Calculated properties

DFT (PBE) gives B2S2Te [I4_1md, No. 109] (at 4.5 gigapascals) a directionally averaged hole effective mass (harmonic mean) of 0.430 m_0.

DFT (PBE) gives Ba2NbO6Ti [P4/mmm, No. 123] (constrained to the Sr2TiNbO6 lattice) a mean nearest-neighbour distance of 2.157 Å and an average distance from the Ba site to its 12 nearest neighbors of 2.833 Å.

DFT (r2SCAN) predicts that Ba3Cr2O7 [Cmce, No. 64] has a total magnetic moment per atom of 0.0 μ_B/atom.

MACE-MPA-0 (machine-learned potential) gives Cd2SeTe [P-4m2, No. 115] a mean atomic volume of 33 Å3/atom.

DFT (PBEsol) gives In2Ga5P2Sb5 [Cm] a ρ_calc of 5.405 g cm⁻³, a mean nearest-neighbour distance of 2.535 Å, an a-axis lattice constant of 18.47 Å, a unit cell dimension b of 4.265 Å, a lattice constant c of 10.47 Å and a lattice angle β of the conventional cell of 111.5 degrees.

DFT (PBEsol) gives HfO6Sr2Ti [Amm2, No. 38] a mean atomic volume of 13 Å3/atom.

B3LYP predicts that RuTe2 [Pa-3] (+3% biaxial strain in the (001) plane) has a calculated direct band gap of 1.447 eV.

DFT (PBEsol) gives BiCa2O6Ta [I4/m, No. 87] (at 5 gigapascals) a calculated direct band gap of 2.371 eV.

AM05 gives MoCrB8 [C2/m] (+1.6% uniaxial strain along [010]) a density of states within about 0.2 eV of the Fermi energy of 0.111 states/eV per atom.

DFT (PBE) gives N8PbSi5 [Pm, No. 6] a m_e* of 0.56 m_0.

DFT (r2SCAN) gives Hf6O [P-31c, No. 163] (biaxially strained by +1% in the (0001) plane) an a-axis lattice constant of 5.606 Å, a lattice constant c of 10.13 Å, a ρ_calc of 13.09 g cm⁻³, a mean nearest-neighbour distance of 2.271 Å, a minimum first-shell distance around O of 2.271 Å and a maximum distance from O to its first-shell neighbors of 2.271 Å.

Measurements on O2Si (P42/mnm) find an optical gap of 8.75 eV (single crystal, 290 K, optical absorption threshold). PBE+D3(BJ) predicts that O2Si [P6_322, No. 182] has a calculated direct band gap of 5.485 eV.

WC gives GaMn3 [Pm-3n, No. 223] (remark: not the ground state; doubtful: it includes the strain energy of another functional's geometry) a formation energy per atom of 0.0 eV per atom.

GW (G₀W₀@PBEsol) gives S2SeSn4Te [Pm, No. 6] a calculated direct band gap of 0.971 eV.

SevenNet-0 (machine-learned potential) predicts that Ge3Si3Sn2 [Pm, No. 6] (remark: without LO-TO splitting) has a highest-frequency Γ mode without LO–TO splitting of 337 cm⁻¹.

DFT (r2SCAN) predicts that C4HfZr3 [Pm-3m, No. 221] ([111] axis strained uniaxially by +2%) has a mean atomic volume of 13 Å3/atom.

In experiments on In0.5Ga0.5N (alloy, wurtzite, P63mc), the band gap is 1.75 eV (film, 295 K, optical absorption). HSE06@PBE gives InGaN2 [Cm] (+3% uniaxial strain along [100], other dimensions held) a calculated E_g of 1.0 eV.

DFT (PBEsol) predicts that LaGa2N3 [P-3m1] has an elastic stiffness constant C44 of 56.46 GPa.

GFN1-xTB (tight binding) predicts that SiSn [Pmma] (-3.6% biaxial strain in the (100) plane) has a min. optical phonon freq. at Γ (imag. as negative) of -82.03 cm⁻¹.

DFT (PBE) predicts that Mg2Cd2Se3Te [Cm] (+2.4% biaxial strain in the (001) plane) has a strain energy E_s of 5.431 meV atom⁻¹ and an average in-plane stress (tensile positive) of 1.215 GPa.

rigid-ion Morse (force field) predicts that O7Sc2Sn2 [Fd-3m, No. 227] (at 6 gigapascals) has a mean atomic volume of 12 Å3/atom.

HSE06@PBE predicts that Au2GaAlS4 [I-4] (at 6 GPa) has a calculated E_g of 1.5 eV.

In the lab, SZn (F-43m) shows a = 5.41 Å (cubic, 300 K) and a density of 4080 kg/m³, or 4.08 g/cm³ (polycrystal, standard CVD). DFT (PBEsol) predicts that zinc-blende SZn has an a-axis lattice constant of 5.355 Å, a ρ_calc of 4.215 g cm⁻³, a mean nearest-neighbour distance of 2.319 Å, a minimum first-shell distance around S of 2.319 Å and a maximum distance from S to its first-shell neighbors of 2.319 Å.

DFT (PBE) predicts that Cr3Ge [Pm-3m, No. 221] has a formation energy per atom of 0.2 eV per atom.

DFT (PBE) predicts that FeLa2O6Sc [P4/mmm, No. 123] (at 5 gigapascals) has a calculated E_g of 0.0 eV.

DFT (PBEsol) gives C5Mo2Ta2W [P3m1, No. 156] a density of states within about 0.2 eV of the Fermi energy of 0.409 states/eV per atom.

PBE+D3 gives AgAl2SbSn2 [P-6m2, No. 187] (at 3 gigapascals) (remark: doubtful) a density of states within about 0.2 eV of the Fermi energy of 0.337 states/eV per atom.

Measurements on unstrained Ga0.5In0.5P (CuPt-ordered, R3m) find a band gap of 1.85 eV (298 K, ordered alloy, smallest gap observed). HSE06@PBE predicts that CuPt-ordered InGaP2 [R3m] (+1.5% biaxial strain in the (0001) plane) has a calculated direct band gap of 1.306 eV.

PBE+U predicts that F7MnTiTl [Cmcm, No. 63] has a total magnetic moment per atom of 0.5 μ_B/atom.

As measured, AgInW2O8 (P2/c) has a band gap of 3.12 eV (nanostructure, UV-vis diffuse reflectance). HSE06@PBE predicts that AgInW2O8 [I-4] has a calculated direct band gap of 2.620 eV.

DFT (PBEsol) predicts that AsBaNiO6Sr [F-43m, No. 216] ([001] axis strained by +3%, remaining dimensions unchanged) has a mean nearest-neighbour distance of 2.076 Å, a minimum first-shell distance around Ni of 1.966 Å and a maximum distance from Ni to its first-shell neighbors of 2.076 Å.

DFT (PBEsol) gives InPb3 [Fm-3m, No. 225] a mean atomic volume of 29 Å3/atom.